With SCAN+rVV10, we obtain for LaYRh2In4 (space group No. 38) (1 + 1 superlattice) a calculated band gap of 0.00 eV. With HSE06, we obtain for Sc3ZnN (space group Pm-3m) a calculated band gap of 0.00 eV. Calculations on MoWRhCo (space group Pmmm) (1 + 1 superlattice) with r2SCAN+rVV10 yield a density of states within about 0.4 eV of the Fermi level of 0.672 states/eV per atom. With r²SCAN, we obtain for RhPt2AlGa (space group No. 65) (2 + 2 superlattice) (remark: doubtful: the k-mesh, or the interpolation on it, may be too coarse) a density of states within about 0.4 eV of the Fermi level of 0.266 states/eV per atom. With GGA-PBEsol, we obtain for Cr2Co2AlGa (space group Amm2) (1 + 1 superlattice) a volume of 11.5 Å³/atom. With PET-OMAD-S (machine-learned potential), we obtain for Rh3Sn (space group No. 221) a volume of 14.9 Å³/atom. Calculations on Lu2TaNbO8 (space group No. 2) (2 + 2 superlattice) with GGA-PBEsol yield a bulk modulus of 168 GPa. Calculations on Au2NiGa (space group No. 139) with GGA-PBEsol yield a volume of 14.7 Å³/atom. With PET-OMat-S (machine-learned potential), we obtain for MoIr2Co (space group No. 40) an energy of formation of -0.25 eV/atom. With r²SCAN, we obtain for Nb2Ta2AlGa (space group P-6m2) (1 + 1 superlattice) a volume of 16.9 Å³/atom. When InP (F-43m) is measured, the volume is 25.03 Å³/atom (diffraction). With LDA, we obtain for wurtzite InP (space group No. 186) a volume of 24.6 Å³/atom. With GGA-PBEsol, we obtain for In2SeS (space group No. 10) (1 + 1 superlattice) (remark: doubtful: it relaxed to a cell whose proportions differ from the given one's by over 8%) a mean electron mass of 0.19 m_e. Calculations on HfVNi2Ge2 (space group No. 25) (1 + 1 superlattice) with OFR2 (remark: doubtful: it includes the strain energy of another functional's geometry) yield an energy of formation of -0.41 eV/atom. Calculations on ZrNb2N (space group No. 129) with HSE06 yield a density of states within about 0.4 eV of the Fermi level of 0.569 states/eV per atom. Calculations on NaLiLaBiSe4 (space group Pm) (2 + 2 superlattice) with HSE06 yield a mean distance from Li to its 6 nearest neighbours of 2.935 Å and a mean distance from Na to its 6 nearest neighbours of 3.026 Å. With GGA-PBEsol, we obtain for NbVReMoB4 (space group No. 8) (1 + 1 superlattice) a density of states within about 0.4 eV of the Fermi level of 0.436 states/eV per atom. Calculations on LaBrClI (space group P-1) (2 + 2 superlattice) with revTPSS yield a mean electron mass of 3.55 m_e. With r²SCAN, we obtain for NbNi (space group No. 123) a volume of 14.0 Å³/atom. With vdW-DF-cx, we obtain for Ba2Sr2SbBiO (space group No. 8) (2 + 2 superlattice) a hole mass (harmonic mean over directions) of 0.270 m_e. Calculations on wolframite-type ScNbO4 (space group P2/c) with LAK (remark: doubtful: it includes the strain energy of another functional's geometry) yield an energy of formation of -3.47 eV/atom. With GGA-PBEsol, we obtain for SrSb2 (space group No. 11) a volume of 30.4 Å³/atom. With MACE-MPA-0 (machine-learned potential), we obtain for Zr2InAl (space group Cmmm) a shear modulus (Hill average) of 49.12 GPa, a Young's modulus (Hill average) of 126.4 GPa, a Poisson's ratio (Hill average) of 0.286, a longitudinal speed of sound in a polycrystal of 5.033 km/s, a transverse speed of sound in a polycrystal of 2.754 km/s and an elastic Debye temperature of 332.5 K. With GGA-PBEsol, we obtain for AlSe (space group No. 139) an energy of formation of -0.57 eV/atom. Calculations on Ba2AgIrS4 (space group C2/m) (1 + 1 superlattice) with PET-MAD-S 1.6 (machine-learned potential) yield a shear modulus (Hill average) of 12.43 GPa, a Young's modulus (Hill average) of 34.18 GPa, a highest zone-centre vibration of the computed cell of 363.3 cm⁻¹, a Poisson's ratio (Hill average) of 0.375, a longitudinal speed of sound in a polycrystal of 3.309 km/s and a transverse speed of sound in a polycrystal of 1.482 km/s. Calculations on NbS2H (space group No. 160) with HSE06+D3(BJ) yield a bulk modulus of 73 GPa. When CuGaS2 (I-42d) is measured, the band gap is 2.43 eV (chalcopyrite). With PBEsol+D3(BJ), we obtain for chalcopyrite CuGaS2 a calculated band gap of 0.84 eV. With GGA-PBEsol, we obtain for Pd6SnPb (space group No. 166) (2 + 2 superlattice) a volume of 16.1 Å³/atom. Calculations on Ta2Rh2CuAu (space group No. 99) (1 + 1 superlattice) with GGA-PBEsol yield an energy of formation of -0.32 eV/atom. Calculations on MnNiSe2 (space group No. 115) with r2SCAN+rVV10 yield a reflectance at 589 nm of 36.66 %, a refractive index at 589 nm of 2.590, an extinction coefficient at 589 nm of 1.862, a refractive index at 193 nm of 1.469 and an extinction coefficient at 193 nm of 1.402. With r²SCAN, we obtain for Ti2Ir2SiGe (space group No. 31) a volume of 14.9 Å³/atom. Calculations on LaYCd6 (space group P4/mmm) (3 + 3 superlattice) with GGA-PBEsol yield a volume of 22.9 Å³/atom. Calculations on ScGaNb2O8 (space group No. 3) (1 + 1 superlattice) with LDA (remark: doubtful) yield a hole mass (harmonic mean over directions) of 2.173 m_e.